Simulation summary

According to r²SCAN, Sc<sub>3</sub>Pd<sub>2</sub>Pt [P4/mmm, #123] has a shear modulus of 42.4 GPa, a tensile modulus of 115 GPa, a ν of 0.35, a crystal density of 8.43 g/cc, a bulk modulus of 131 GPa and a universal anisotropy index A^U of 0.11. At the r²SCAN level, Zr<sub>4</sub>NiRu<sub>3</sub> [Pmmm, #47] shows a shear modulus of 73.0 GPa, a tensile modulus of 192 GPa, a ν of 0.32, a crystal density of 8.80 g/cc, a bulk modulus of 176 GPa and a universal anisotropy index A^U of 0.11. According to r²SCAN, La2Pt2GeAs [P-6m2] has a shear modulus of 37.7 GPa, a tensile modulus of 101 GPa, a ν of 0.34, a crystal density of 9.90 g/cc, a bulk modulus of 101 GPa and a universal anisotropy index A^U of 0.27. At the r²SCAN level, Y<sub>6</sub>SbP<sub>3</sub>S<sub>2</sub> [C2/m, #12] shows a shear modulus of 57.5 GPa, a tensile modulus of 141 GPa, a ν of 0.22, a crystal density of 4.78 g/cc, a bulk modulus of 85.3 GPa and a universal anisotropy index A^U of 0.55. At the r²SCAN level, ZrTaNbIr [F-43m, #216] shows a shear modulus of 77.8 GPa, a tensile modulus of 207 GPa, a ν of 0.33, a crystal density of 13.3 g/cc, a bulk modulus of 206 GPa and a universal anisotropy index A^U of 0.24. According to r²SCAN, VN [I4<sub>1</sub>md, #109] has a shear modulus of 290 GPa, a tensile modulus of 685 GPa, a ν of 0.18, a crystal density of 6.36 g/cc, a bulk modulus of 356 GPa and a universal anisotropy index A^U of 0.07. Experimentally, VN (Fm-3m) has a shear modulus of 159 GPa (isotropic average), a Poisson's ratio of 0.256 (film, VRH average of measured elastic constants) and a bulk modulus of 267.7 GPa (film, from elastic constants measured by line-focus acoustic microscopy). Experimentally, VN (NaCl type, Fm-3m) has a density of 6.102 g/cm³ (X-ray density). Experimentally, VN (cubic, Fm-3m) has a Young's modulus of 380 GPa (298 K). According to r²SCAN, Ti<sub>4</sub>Mo [I4/m, #87] has a shear modulus of 41.3 GPa, a tensile modulus of 111 GPa, a ν of 0.35, a crystal density of 5.66 g/cc, a bulk modulus of 121 GPa and a universal anisotropy index A^U of 0.40. According to r²SCAN, Ti3B3N [Cmcm] has a shear modulus of 193 GPa, a tensile modulus of 461 GPa, a ν of 0.19, a crystal density of 4.79 g/cc, a bulk modulus of 248 GPa and a universal anisotropy index A^U of 0.15. At the r²SCAN level, Ca3Pt3Ga [Cmcm] shows a shear modulus of 30.5 GPa, a tensile modulus of 80.9 GPa, a ν of 0.33, a crystal density of 8.40 g/cc, a bulk modulus of 77.0 GPa and a universal anisotropy index A^U of 0.20. According to r²SCAN, BaAgScS<sub>3</sub> [P2<sub>1</sub>/m, #11] has a shear modulus of 28.2 GPa, a tensile modulus of 72.2 GPa, a ν of 0.28, a crystal density of 4.59 g/cc, a bulk modulus of 52.7 GPa and a universal anisotropy index A^U of 1.2. At the r2SCAN+U level, Co<sub>3</sub>Ti(PO<sub>4</sub>)<sub>4</sub> [Pm, #6] shows a shear modulus of 51.2 GPa, a tensile modulus of 121 GPa, a ν of 0.18, a crystal density of 3.68 g/cc, a bulk modulus of 63.6 GPa and a universal anisotropy index A^U of 0.35. According to r²SCAN, Hf<sub>4</sub>CuGe<sub>4</sub> [C2/m, #12] has a shear modulus of 78.4 GPa, a tensile modulus of 199 GPa, a ν of 0.27, a crystal density of 11.3 g/cc, a bulk modulus of 144 GPa and a universal anisotropy index A^U of 0.44.